Simulation summary

When the (001) surface of TlI (space group Fm-3m) (3.6 Å film) is calculated with GGA-PBE, the calculated smallest direct gap is 2.704 eV. Experimentally, bulk TlI (Cmcm) has a band gap of 2.8 eV.
When a (110)-oriented surface of chalcopyrite MgN2Si (4.9 Å film) is calculated with HSE06@PBE, the calculated smallest direct gap is 3.426 eV. Experiment gives MgN2Si (Pna21) a smallest direct gap of 6.35 eV (film, optical transmittance).
We ran GGA-PBE on a two-dimensional crystal of trigonal HfSSe (space group P3m1) (3 layers) and found that its calculated smallest direct gap is 1.596 eV.
We ran HSE06@PBE on a (010)-oriented surface of orthorhombic Al2AsGaP2 (space group Imm2) (5.9 Å film) and found that its calculated smallest direct gap is 1.461 eV.
When monoclinic NbO4Y (space group P2/c) is calculated with HSE06@PBE, the calculated smallest direct gap is 5.851 eV. In the lab, NbO4Y (C2/c) shows an optical gap of 4.3 eV (luminescence excitation spectrum).
We ran HSE on the (11-20) surface of α-LiAlO2 (space group R-3m) (12.7 Å film) and found that its calculated smallest direct gap is 5.096 eV.
When a two-dimensional crystal of monoclinic BiSbTe3 (space group P2/m) (1 layer) is calculated with HSE06@PBE, the calculated smallest direct gap is 1.353 eV.
When rutile MgF2 (space group P42/mnm) is calculated with PW91, the calculated smallest direct gap is 7.261 eV. Measurements on it find a band gap of 12.4 eV (reflectance).
We ran RPBE on the (001) surface of Sc2AlN3 (space group I4/mmm) (13.1 Å film) and found that its calculated smallest direct gap is 0.200 eV.
We ran HSE on trigonal Ge2Sc2Se5 (space group P-3m1) and found that its calculated smallest direct gap is 1.198 eV.
When a (110)-oriented surface of beta-O7Si2Y2 (10.8 Å film) is calculated with PBE0@PBE, the calculated smallest direct gap is 6.626 eV.
We ran r²SCAN on a two-dimensional crystal of trigonal AsI3 (space group P-31m) (4 layers) and found that its calculated smallest direct gap is 2.234 eV.
We ran HSE06@PBE on orthorhombic ordered Ga0.8Al0.2P0.2As0.8 (space group Imm2) and found that its calculated smallest direct gap is 1.759 eV.
We ran LDA on a (11-20)-oriented surface of trigonal CaGaGeH (space group P3m1) (8.3 Å film) and found that its calculated smallest direct gap is 0.742 eV.
When a (100)-oriented surface of orthorhombic Ge5Si (space group Imm2) (8.0 Å film, hydrogen-capped) is calculated with HSE, the calculated smallest direct gap is 1.915 eV.
When a (11-20)-oriented surface of rhombohedral AsGaPTl (space group R3m) (4.1 Å film) is calculated with PBE+D3(BJ), the calculated smallest direct gap is 1.475 eV.